Calculated properties

Crystal	Space group	Case	Functional	Remark	Result	experiment
SbTe2	P-3m1	(11-20) surface	r2SCAN+D4	perhaps lowered by a distortion	surface energy γ 0.24 J/m²	-
Re3RuNi2O11F	No. 38	-	DFT (r2SCAN)	-	magnetization M 0.11 μB per atom	-
VZrGaBi2O9	No. 1	-	r2SCAN+rVV10	-	magnetization M 0.00 μB per atom	-
Al2Sr2O5	No. 46	-	DFT (r2SCAN)	-	heat of formation -3.21 eV per atom	-
K3Er2RhS6	C2/m	(001) surface	DFT (r2SCAN)	-	surface energy γ 0.58 J/m²	-
AlNiNb	No. 216	-	DFT (r2SCAN)	-	K_0 162 GPa	-
(100)-oriented GaScO3 surface	No. 12	-	HSE06, as a correction to r2SCAN	-	electron affinity (EA) from the HSE06 hybrid functional 2.07 eV; IP (HSE06) 7.40 eV	-
Cd2MgTe3	No. 44	-	hybrid DFT (HSE06)	-	theoretical smallest direct band-gap energy E_g,dir 2.07 eV; theoretical electronic band gap E_g with SOC included 1.77 eV; mass density 5.02 g/cm³; E_compound − E_competing phases 3 meV/atom	-
(001)-oriented CaSr2Li2Na2Si2N6 surface	No. 8	-	DFT (r2SCAN)	may be polar	surface energy γ 0.87 J/m²	-
AlFe2B4	No. 71	-	DFT (r2SCAN)	-	heat of formation -0.12 eV per atom	-
RhPtLiO4	No. 11	-	DFT (r2SCAN)	-	ε_elec from r2SCAN 6.25	-
Be4MgSrN4	No. 124	-	hybrid DFT (HSE06)	-	theoretical energy gap 3.40 eV	-
In2ZnSiN4	No. 31	-	DFT (r2SCAN)	-	heat of formation -0.49 eV per atom	-
Zr2Ni2Sn	P42/mnm	(212) surface, no spin	DFT (r2SCAN)	-	work function φ 4.02 eV	-
iron(III) niobate	No. 9	-	hybrid DFT (HSE06)	-	theoretical energy gap 3.44 eV	FeNbO4 (phase not stated): band gap = 2.05 eV (indirect, photoelectrolysis quantum efficiency)
MgCrO4	Pnma	-	DFT (r2SCAN)	-	modulus of rigidity 27 GPa; Young's modulus of elasticity 63 GPa	-
VTi3O8	No. 21	-	r2SCAN+U	-	heat of formation -2.98 eV per atom	-
Rb4Nb4Mo3O14	P-6	-	DFT (r2SCAN)	-	volume 14.4 Å³/atom	-
Ti6Mg22O27	No. 65	-	hybrid DFT (HSE06)	-	theoretical energy gap 0.00 eV	-
PtNi	No. 10	-	DFT (r2SCAN)	-	heat of formation -0.10 eV per atom	PtNi (P4/mmm): formation enthalpy = -19 kJ/mol (298 K, calorimetry)
Mo3Rh2O12	No. 15	-	r2SCAN+U	-	modulus of rigidity 28 GPa; Young's modulus of elasticity 65 GPa	-
CuInSiS4	I-4	-	DFT (r2SCAN)	-	modulus of rigidity 24 GPa; Young's modulus of elasticity 61 GPa	-
Cs4NaSnWO3F9	R3m	-	hybrid DFT (HSE06)	-	theoretical smallest direct band-gap energy E_g,dir 5.33 eV; theoretical electronic band gap E_g with SOC included 5.33 eV	-
Rh2Pt3Bi2Sb4	P-3m1	-	r2SCAN+D3	-	heat of formation -0.36 eV per atom	-
(211)-oriented AuPt4Fe5 surface	No. 83	-	DFT (r2SCAN)	-	surface energy γ 1.77 J/m²	-
Ga6AuAg2Li3O12	No. 12	-	DFT (r2SCAN)	-	magnetization M 0.00 μB per atom	-
Al2In2Pd7Ni	No. 6	-	r2SCAN+rVV10	-	volume 15.0 Å³/atom	-
Rh3CsO6	No. 12	-	DFT (r2SCAN)	the magnetic order is undecided	max. atomic moment 0.11 μB; μ_0M_s 0.04 T; magnitude of the spin polarisation of the Fermi-level density of states 49 %; ferromagnetic stabilization energy relative to the lowest competing magnetic order 0.0 meV per magnetic atom	-
(111)-oriented MoTi2Si surface	No. 216	-	DFT (r2SCAN)	-	surface energy γ 1.85 J/m²	-
(100)-oriented Lu2Pr2BaO7 surface	No. 36	against: Si	r2SCAN+rVV10	from the mean of two faces 0.5 eV apart; 4f levels left out	semilocal ionisation potential IP = E_vac − E_V 3.80 eV; semilocal EA -0.42 eV	-
Ta5PtZn2	P-4m2	(110) surface	DFT (r2SCAN)	-	work function φ 4.16 eV	-
uzonite (tetraarsenic pentasulfide)	-	(101) slab	r2SCAN+rVV10	-	surface energy γ 0.21 J/m²	-